| crystal | space group | functional | remark | result | observed |
|---|---|---|---|---|---|
| BaCaWF7 | P2_1/c | r²SCAN+U | - | average QTAIM atomic volume of Ba 24.6 Å3; average QTAIM atomic volume of Ca 11.6 Å3; average QTAIM atomic volume of W 13.7 Å3; average QTAIM atomic volume of F 14.6 Å3 | - |
| SnV3O9 | Cc | r²SCAN+U | - | hole eff. mass (5° from c) 3.0 m_e; hole effective mass along the b axis 3.6 m_e; hole effective mass at 5° from the a* axis 17 m_e | - |
| Y2AgGa9 | P4/mmm | r²SCAN | - | plasma energy ħω_p 5.07 eV; r.m.s. Fermi speed 8.10 ×10⁵ m/s; resistivity–mean free path product (ρλ) 16.6 ×10⁻¹⁶ Ω m²; ħω_p,min 3.97 eV; maximum plasma frequency 5.53 eV; best-axis ρλ 14.4 ×10⁻¹⁶ Ω m² | - |
| CsTlIn2I8 | R-3 | r²SCAN+rVV10 | - | electric field gradient Vzz at Cs -2.42 ×10²¹ V/m²; Cs quadrupolar asymmetry parameter ηQ 0.00; magnitude of e²qQ/h at the Cs site 0.201 MHz; highest nuclear quadrupole resonance frequency of cesium 0.043 MHz; electric field gradient Vzz at Tl -0.111 ×10²¹ V/m²; Tl quadrupolar asymmetry parameter ηQ 0.00 | - |
| BaAuF | Cmcm | r²SCAN+rVV10 | - | shortest Ba–F distance 2.60 angstrom; smallest gold–gold separation d_min 2.75 angstrom | - |
| Mn5(SO3)2(SO4)(OH)4·2H2O | P2_1/m | r²SCAN+U | - | shortest H–O distance 0.97 angstrom; shortest S–O distance 1.48 angstrom; shortest Mn–O distance 2.09 angstrom | - |
| Ca3Ni8Ag | R3m | r²SCAN | - | smallest nickel–nickel separation d_min 2.46 angstrom; shortest Ca–Ni distance 2.81 angstrom; shortest Ni–Ag distance 2.84 angstrom | - |
| CuRhTe4 | P2/m | r²SCAN+rVV10 | - | bulk modulus 42 GPa | - |
| CeHf3O8 | P-1 | r²SCAN + spin-orbit coupling | - | valence-band spin splitting 0.00 meV; coefficient α of the SOC-induced valence-band spin splitting 0.00 eV Å; spin splitting of the conduction band 0.00 meV; SOC-induced spin-splitting parameter α (conduction band) 0.00 eV Å | - |
| La3RhSn5 | P-62m | r²SCAN | - | unscreened Drude plasma frequency ħω_p 3.32 eV; unscreened plasma energy (minimum over polarisation directions) 2.92 eV; energy of the lowest-lying plasmon 12.88 eV; total solar absorptance of an opaque surface 44 %; visible light transmission (VLT) through a 10 nm film 24 %; hyperbolic spectral bandwidth Δ(ħω) 0.00 eV | - |
| Mg2Rh5B2P | P4/mbm | r²SCAN | - | volume per atom 12.4 Å³ per atom | - |
| Co2Ge | Pnma | r²SCAN | - | shear elastic modulus 85.7 GPa; tensile modulus 225 GPa; Poisson ratio 0.31; volumetric mass density 9.30 g/cm^3; incompressibility K 200 GPa; universal anisotropic index 0.12 | Co2Ge (hexagonal, P63/mmc): density = 8.91 g/cm³ (theoretical) |
| ZrNb2Mn3 | P4/mmm | r²SCAN | - | interband imaginary permittivity ε″ at 0.5 eV 56; interband imaginary permittivity ε″ at 0.75 eV 55; interband imaginary permittivity ε″ at 1 eV 35; interband imaginary permittivity ε″ at 1.25 eV 27; interband imaginary permittivity ε″ at 1.5 eV 23; interband imaginary permittivity ε″ at 2 eV 18 | - |
| TlBiS2 | R-3m | r²SCAN+rVV10 | - | S 3p orbital occupancy per atom 4.7; occupied S 3p band center relative to the valence band maximum -2.73 eV | - |
| Cu2P | Fm-3m | r²SCAN | metallic, and in good metals electrons carry most of the heat | κe (Wiedemann–Franz, 300 K) 99 W m-1 K-1; Pugh's ratio B/G 2.62; longitudinal sound velocity 5.54 km/s; S-wave velocity VS 2.79 km/s; average sound velocity 3.12 km/s; Debye characteristic temperature 391 K; theoretical minimum κL 1.1 W m-1 K-1 | - |
| Ra2AlAmO5 | P2_1 | r²SCAN | - | average QTAIM atomic volume of Ra 27.3 Å3; average QTAIM atomic volume of Al 3.6 Å3; average QTAIM atomic volume of Am 17.4 Å3; average QTAIM atomic volume of O 16.1 Å3 | - |
| Ca2Ni6P3 | P-62m | r²SCAN | - | single-crystal elastic constant C11 218 GPa; single-crystal elastic constant C12 87.1 GPa; single-crystal elastic constant C13 81.9 GPa; single-crystal elastic constant C33 237 GPa; single-crystal elastic constant C44 72.8 GPa | - |
| Nb2GaC MAX phase | P6_3/mmc | r²SCAN | - | wavelength at the reflectance minimum 620 nm; reflectance at the dip minimum 47 % | - |
| SrCu3Hf4O12 | Im-3 | r²SCAN+U | - | highest nuclear quadrupole resonance frequency of oxygen 0.754 MHz | - |
| CsScNpSe5 | Cmcm | r²SCAN+rVV10 | - | saturation magnetization 0.15 T | - |
| YCuSnTe3 | Pnma | r²SCAN+rVV10 | - | energy offset between the first and second valence bands 0.01 eV | - |
| ZrPtAl | Pnma | r²SCAN | - | average QTAIM atomic volume of Zr 14.1 Å3; average QTAIM atomic volume of Pt 31.8 Å3; average QTAIM atomic volume of Al 7.2 Å3 | - |
| CuHP2O6 | C2/c | r²SCAN+rVV10 shifted to the HSE06 gap | - | photon energy at which the direct absorption coefficient reaches 1 μm⁻¹ 4.20 eV; calculated absorption edge offset above Eg 0.39 eV; photon energy at which the direct absorption coefficient reaches 10 μm⁻¹ 5.15 eV; direct absorption coefficient at 589 nm 0.00 per μm; photovoltaic efficiency limit of a 0.5 μm film from direct optical transitions 0.0 % | - |
| RbNaTiF6 | P312 | r²SCAN | - | calculated bandgap 5.64 eV | - |
| Sc5Mg4Zn2 | Pbam | r²SCAN | - | average QTAIM atomic volume of Sc 16.3 Å3; average QTAIM atomic volume of Mg 21.2 Å3; average QTAIM atomic volume of Zn 35.8 Å3 | - |
| Pd7ZnSb2As2 | I4/mmm | r²SCAN | - | ρ × λ (worst axis) 37.5 ×10⁻¹⁶ Ω m² | - |
| SrRhSb | P2_1/c | r²SCAN+rVV10 | - | electric field gradient Vzz at Sb -17.3 ×10²¹ V/m²; Sb quadrupolar asymmetry parameter ηQ 1; magnitude of e²qQ/h at the Sb site 227 MHz; highest nuclear quadrupole resonance frequency of antimony 60.1 MHz | - |
| V4MoSn | P4/mmm | r²SCAN | - | volume per atom 15.2 Å³ per atom | - |
| PbMnO(BO3) | Pnma | r²SCAN+U | - | volume per atom 12.5 Å³ per atom | volume = 12.16 Å³/atom (diffraction) |
| BaC2 | C2/c | r²SCAN | - | Ba 5p orbital occupancy per atom 6.0; occupied Ba 5p band center relative to the valence band maximum -11.17 eV; C 2p orbital occupancy per atom 3.3; occupied C 2p band center relative to the valence band maximum -1.39 eV | - |
| NaAgZr2F11 | P-1 | r²SCAN | - | Ag 4d orbital occupancy per atom 9.2; occupied Ag 4d band center relative to the valence band maximum -2.08 eV; Zr 4d orbital occupancy per atom 1.5; occupied Zr 4d band center relative to the valence band maximum -4.09 eV; F 2p orbital occupancy per atom 5.6; occupied F 2p band center relative to the valence band maximum -3.01 eV | - |
| NaVF4 | P2_1/c | HSE06 | - | largest sphere-integrated V moment magnitude 1.50 μB | - |